Compound, Symmetry, System, Theory, Remark, Result, expt.
CsWBr6 (cesium hexabromotungstate(V)), R-3m, -, LDA, -, average volume per atom 29 Å³ per atom, -
ZnLaNi2As2, P-3m1, at the lattice parameters of MgLaNi2As2, LDA (VWN), -, average DOS within approximately ±0.2 eV of the Fermi level 0.657 states/eV per atom, -
NaInS2, R3m, -, r²SCAN, -, average volume per atom 21 Å³ per atom, NaInS2 (R-3m): volume = 20.76 Å³/atom (diffraction)
Fe7Ga, I4/mmm, -, PBEsol, -, formation energy from the elements -0.1 eV/atom, -
BaAu2Ga2, I4/mmm, +0.75% uniaxial deformation along [001], PBEsol, -, "average DOS within approximately ±0.2 eV of the Fermi level 0.571 states/eV per atom; elastic strain energy 0.181 meV per atom; uniaxial stress (+ tensile, − compressive) 0.305 GPa", -
MgCdZn5S7, R3m, -, HSE06, -, formation energy from the elements -1.0 eV/atom, -
MgScIrNi, F-43m, on the lattice of MgScIrRh, r²SCAN, -, calculated band gap Eg 0.0 eV, -
Mn2Ga2Ge, P-3m1, -, PBEsol, -, formation energy from the elements -0.1 eV/atom, -
MgZn5Se6, P3m1, -, r²SCAN+D3(BJ), -, mh* (harmonic average over directions) 0.384 m₀, -
VCr2, I4/mmm, -, PBEsol+DMFT, -, long-time d-shell moment in the paramagnet (maximum over sites) 0.091 μB; largest instantaneous d-shell moment m_inst 1.931 μB; quasiparticle mass enhancement 1/Z 1.204, -
Sr2MnSeO6, I4/m, -, HSE06, not the ground state, average DOS within approximately ±0.4 eV of the Fermi level 0.042 states/eV per atom; spin polarization near the Fermi level 89.62 %; largest local magnetic moment (spin contribution) 2.963 μB, -
TaMoW2, Fm-3m, -, PBEsol, -, formation energy from the elements -0.1 eV/atom, -
Ru3PdAl4, Pmmm, -, r²SCAN+SOC, -, average volume per atom 13 Å³ per atom, -
BaSrMgWO6, F-43m, -, HSE06, -, calculated band gap Eg 4.4 eV, -
YBi2O4Br, P4/mmm, -, PBEsol, doubtful, c-axis lattice thermal conductivity at 300 K 1.511 W/m-K, -
Li2MgBr2Cl2, Cmmm, -, HSE06, -, formation energy from the elements -1.8 eV/atom, -